{"formula": "Mg3HgSe4", "sg": "Cmmm", "xc": "SevenNet-l3i5 (machine-learned potential)", "V/N [Å³ per atom]": 22}
{"formula": "Mg2Si", "sg": "Fm-3m", "case": "-3.6% uniaxial strain along [001]", "xc": "DFT (PBEsol)", "V/N [Å³ per atom]": 21, "experimental value": "unstrained Mg2Si (Fm-3m): volume 21.22 Å³/atom (diffraction)"}